Task: estimate the DFT-r2SCAN result for ZnTe (F-43m).
Answer: atomic volume 28.6 Å^3/atom
Measurements on it find a volume of 28.22 Å³/atom (diffraction).

Task: estimate the DFT-r2SCAN result for CaCuSe2 (P4/mmm).
Answer: atomic volume 23.0 Å^3/atom

Task: estimate the DFT-PBEsol result for Cu3Au-type HfIr3 (-1.2% biaxial strain in the (001) plane).
Answer: atomic volume 14.9 Å^3/atom
In the lab, unstrained HfIr3 (Pm-3m) shows a volume of 15.23 Å³/atom (diffraction).

Task: estimate the GFN1-xTB (tight binding) result for SnGe (F-43m) (+0.8% biaxial strain in the (001) plane).
Answer: atomic volume 28.4 Å^3/atom

Q: What does DFT-PBEsol give for NbV3Fe4Sb4 (P-43m)?
A: The atomic volume is 16.0 Å^3/atom.

Task: estimate the PET-OMat-S (machine-learned potential) result for CuAl3 (Cmmm).
Answer: atomic volume 15.0 Å^3/atom

Q: What does DFT-PBE give for HgZnSeTe (Pmm2)?
A: The atomic volume is 29.8 Å^3/atom.

Task: estimate the PET-OMat-S (machine-learned potential) result for antifluorite K2Se (Fm-3m).
Answer: atomic volume 38.9 Å^3/atom
Experimentally, it has a volume of 37.69 Å³/atom (diffraction).

Q: What does DFT-PBEsol give for β-Si3N4 (started as P63/m)?
A: The atomic volume is 10.5 Å^3/atom.
Measurements on it find a volume of 10.39 Å³/atom (200 K, diffraction).

Task: estimate the DFT-r2SCAN result for hcp Re (+2.4% biaxial strain in the (0001) plane).
Answer: atomic volume 15.1 Å^3/atom
Measurements on unstrained Re (P63/mmc) find a volume of 14.71 Å³/atom (diffraction).

Q: What does DFT (LDA) give for NaN3 (R-3m) (+0.8% biaxial strain in the (0001) plane)?
A: The atomic volume is 13.6 Å^3/atom.

Task: estimate the DFT-PBE result for Y2C (R-3m) (-1% biaxial strain in the (0001) plane).
Answer: atomic volume 22.6 Å^3/atom
When unstrained Y2C (R-3m) is measured, the volume is 22.71 Å³/atom (diffraction).

Q: What does optB88-vdW give for WMoN (I41md)?
A: The atomic volume is 12.2 Å^3/atom.

Task: estimate the DFT-r2SCAN result for HfSiC2 (P3m1).
Answer: atomic volume 13.1 Å^3/atom

Q: What does DFT-r2SCAN give for rock-salt TiN (Fm-3m)?
A: The atomic volume is 9.5 Å^3/atom.
In experiments on TiN (Fm-3m), the volume is 9.51 Å³/atom (diffraction).

Task: estimate the RPBE result for NbWMo (I4mm).
Answer: atomic volume 16.9 Å^3/atom

Task: estimate the DFT-PBE result for Mg3CdTe4 (Cm).
Answer: atomic volume 34.8 Å^3/atom

Task: estimate the PET-OMAD-S (machine-learned potential) result for SiSe2 (P41212).
Answer: atomic volume 25.2 Å^3/atom
Experimentally, SiSe2 (Ibam) has a volume of 28.28 Å³/atom (diffraction).

Task: estimate the PBE+D3(BJ) result for CdCl2-type CdBr2 (R-3m).
Answer: atomic volume 29.0 Å^3/atom

Task: estimate the PBEsol+D3(BJ) result for rock-salt SrO (Fm-3m) (-1% biaxial strain in the (111) plane).
Answer: atomic volume 16.1 Å^3/atom
Experimentally, unstrained SrO (Fm-3m) has a volume of 17.01 Å³/atom (diffraction).

Task: estimate the DFT-PBEsol result for HgBeS2 (R3m).
Answer: atomic volume 19.3 Å^3/atom

Q: What does GFN1-xTB (tight binding) give for CuAu-ordered GaAlAs2 (+0.8% uniaxial strain along [001])?
A: The atomic volume is 22.9 Å^3/atom.

Task: estimate the DFT (LDA) result for Al2NP (R3m).
Answer: atomic volume 14.7 Å^3/atom

Q: What does PET-MAD-S 1.6 (machine-learned potential) give for Cs2HfI6 (Fm-3m)?
A: The atomic volume is 44.7 Å^3/atom.
When Cs2HfI6 (Fm-3m) is measured, the volume is 43.46 Å³/atom (diffraction).